Calculations on RbFeTi$_2$O$_6$ (space group Immm, No. 71) with r²SCAN yield an atomic volume of 13.9 Å³ per atom.
With PBE against the same mixture, we obtain for K$_2$Si$_4$S$_9$ (space group P1, No. 1) (compare: mixture) a PBE decomposition energy E$_d$ (compound minus competing-phase mixture) of 80 meV per atom.
With r2SCAN+rVV10, we obtain for BaNiC$_2$ (space group I-4m2, No. 119) a theoretical density of 4.44 g cm⁻³, a ΔE vs. competing phases of 62 meV per atom and an energy of cohesion of 5.71 eV/atom.
Calculations on Ni$_4$BeSi (space group P4/mmm, No. 123) with r²SCAN yield an elastic shear modulus of 117 GPa and a Young's modulus E of 299 GPa.
With r²SCAN, we obtain for KB$_2$PO$_6$ (space group P2$_1$, No. 4) a formation energy of -2.49 eV/atom.
With PBE, we obtain for CsNdTe$_2$ (space group R-3m, No. 166) a theoretical density of 5.21 g cm⁻³ and a ΔE vs. competing phases of -76 meV per atom.
With r²SCAN, we obtain for CsRbMgGe$_4$ (space group F-43m, No. 216) a net spin moment of 0.00 Bohr magnetons per atom.
Calculations on cubic KSbF$_6$ with r²SCAN yield a net spin moment of 0.00 Bohr magnetons per atom.
With r2SCAN+U, we obtain for KCr$_2$F$_6$ (space group P-1, No. 2) a theoretical density of 3.18 g cm⁻³ and a ΔE vs. competing phases of 10 meV per atom.
Calculations on Ti$_2$VH$_7$ (space group Cmcm, No. 63) with PBEsol yield a formation energy of -0.42 eV/atom.
Calculations on SiBr$_4$ (space group P2$_1$/c, No. 14) with r2SCAN+D4 yield an atomic volume of 34.1 Å³ per atom. Experiment gives it a volume of 33.91 Å³/atom (147 K, diffraction).
With r2SCAN+rVV10, we obtain for LiFeSi (space group P2$_1$/m, No. 11) a net spin moment of 0.00 Bohr magnetons per atom.
Calculations on AgBSe$_2$ (space group I-42d, No. 122) with r²SCAN yield an atomic volume of 19.1 Å³ per atom.
Calculations on GeH$_2$Br$_2$ (space group P1, No. 1) with r2SCAN+D4 yield a formation energy of -0.31 eV/atom.
With r2SCAN+U+rVV10, we obtain for ZnFeO2 (space group Fdd2) a theoretical density of 5.32 g cm⁻³ and a ΔE vs. competing phases of 60 meV per atom.
With G0W0@r2SCAN, we obtain for La2SeS2 (space group Pnma) (start: r²SCAN) a lowest direct r2SCAN+G0W0 bandgap of 1.85 eV and an E$_g$,dir − E$_g$ (G0W0 on r2SCAN) of 0.00 eV.
Calculations on ScCoSn (space group P4$_2$/mmc, No. 131) (element: Sn) with r²SCAN yield a ¹¹⁹Sn IS range over all sites of 0.00 mm/s and a ΔE$_Q$(¹¹⁹Sn) of 1.61 mm/s.
Calculations on half-Heusler ZrCoBi with r²SCAN yield an incompressibility of 131 GPa.
Calculations on KTlSe2 (space group I4/mcm) with HSE06 yield a calculated min. direct gap of 1.98 eV.
Calculations on NpZrC$_2$ (space group P4/nmm, No. 129) with r²SCAN yield a theoretical density of 10.06 g cm⁻³, an energy of cohesion of 6.89 eV/atom and a density of states at the Fermi level of 0.462 per eV per atom.
Calculations on CsKCd$_2$Cl$_6$ (space group Fm-3m, No. 225) with HSE06 yield a calculated band gap of 3.22 eV.
With PBEsol, we obtain for LaMgZn$_2$ (space group Cmcm, No. 63) a net spin moment of 0.00 Bohr magnetons per atom.
With r2SCAN+rVV10, we obtain for alpha-ScO(OH) (space group Pnma) an atomic volume of 9.8 Å³ per atom.
With r²SCAN, we obtain for CaBeC (space group P4/nmm) an incompressibility of 49 GPa.
With r²SCAN, we obtain for Hf$_3$Os$_2$CuBe (space group I4mm, No. 107) a formation energy of -0.38 eV/atom.
Calculations on LaVN$_2$ (space group P4/mmm, No. 123) with PBE yield a net spin moment of 0.00 Bohr magnetons per atom.
Calculations on AgCuI$_2$ (space group P-42m, No. 111) with r2SCAN+rVV10 yield a theoretical density of 6.22 g cm⁻³, a ΔE vs. competing phases of 29 meV per atom and an energy of cohesion of 2.75 eV/atom.
With r²SCAN, we obtain for Mn$_4$Si (space group C2/m, No. 12) a formation energy of -0.12 eV/atom.
With r²SCAN, we obtain for LiRhB (space group Fddd, No. 70) a formation energy of -0.51 eV/atom.
With G0W0@r2SCAN, before the exciton, we obtain for Ba2AlH7 (space group C2/c) a calculated G₀W₀ quasiparticle gap (excitonic effects neglected) of 5.06 eV.
With r2SCAN+U, we obtain for He$_2$FeZrF$_6$ (space group I4/mmm, No. 139) a calculated band gap of 3.16 eV.
Calculations on La3AcN2Te3 (space group Cm) with r2SCANh yield a formation energy of -1.93 eV/atom.